| formula | space group | system | functional | result | experimental value |
|---|---|---|---|---|---|
| ordered Sn0.125Ge0.75Si0.125 | R3m, No. 160 | -1% biaxial strain in the (11-20) plane | PBEsol | density of states within about 0.2 eV of the Fermi level 0.028 states/eV per atom; energy relative to the unstrained cell 2.377 meV/atom; mean in-plane stress, positive in tension -1.494 GPa | - |
| MoSiC2 | P63mc, No. 186 | - | r2SCAN | density of states within about 0.2 eV of the Fermi level 0.314 states/eV per atom | - |
| NbMo intermetallic | Cmmm, No. 65 | - | PBEsol | density of states within about 0.2 eV of the Fermi level 0.611 states/eV per atom; mean Fermi velocity 7.826 10⁵ m/s | - |
| SrIn2Al2 intermetallic | Imm2, No. 44 | - | PBE+D3 | density of states within about 0.2 eV of the Fermi level 0.246 states/eV per atom | - |
| CeMoSi | P4/nmm | - | PW91 | density of states within about 0.2 eV of the Fermi level 2.224 states/eV per atom | - |
| titanium tantalum carbide (TiTaC2) | R-3m, No. 166 | - | LDA | density of states within about 0.2 eV of the Fermi level 0.305 states/eV per atom | - |
| zirconium rhenium selenide (ZrReSe4) | P-6m2, No. 187 | - | r2SCAN+rVV10 | density of states within about 0.2 eV of the Fermi level 0.582 states/eV per atom | - |
| CoAl4 | I4/m | -0.8% uniaxial strain along [001] | PBEsol | density of states within about 0.2 eV of the Fermi level 0.481 states/eV per atom; energy relative to the unstrained cell 0.428 meV/atom; uniaxial stress, positive in tension -1.198 GPa | - |
| CdI2-type FeBr2 | - | -1% uniaxial strain along [11-20] | r2SCAN+rVV10 | density of states within about 0.2 eV of the Fermi level 0.799 states/eV per atom; mean Fermi velocity 1.602 10⁵ m/s; spin polarisation near the Fermi level -100 %; largest spin moment on one atom 3.575 μB | unstrained FeBr2 (CdI2-type, P-3m1): ordered moment = 4.4 μB (for Fe) |
| TiWAl2 intermetallic | Pmmm, No. 47 | +6.75% shear strain between [001] and [010] | PBEsol | density of states within about 0.2 eV of the Fermi level 0.526 states/eV per atom; mean Fermi velocity 4.128 10⁵ m/s; energy relative to the unstrained cell 25.85 meV/atom; shear stress 7.989 GPa | - |
| TiPtAl2 intermetallic | Fm-3m, No. 225 | -0.5% uniaxial strain along [110] | PBE | density of states within about 0.2 eV of the Fermi level 0.673 states/eV per atom; mean Fermi velocity 2.904 10⁵ m/s; spin polarisation near the Fermi level 64.97 %; largest spin moment on one atom 1.326 μB; energy relative to the unstrained cell 0.169 meV/atom; uniaxial stress, positive in tension -0.733 GPa | - |
| Y2NP | R-3m, No. 166 | +0.8% uniaxial strain along [1-100] | PBEsol | density of states within about 0.2 eV of the Fermi level 0.133 states/eV per atom; energy relative to the unstrained cell 0.494 meV/atom; uniaxial stress, positive in tension 1.176 GPa | - |